Computed values

lithium orthotantalate in #217; DD-RSH-CAM; theoretical smallest direct gap: 7.585 eV; median energy of the optical transitions: 12.78 eV [experiment: Li3TaO4 (alloy, Fm-3m): smallest direct gap 4.95 eV (diffuse reflectance)]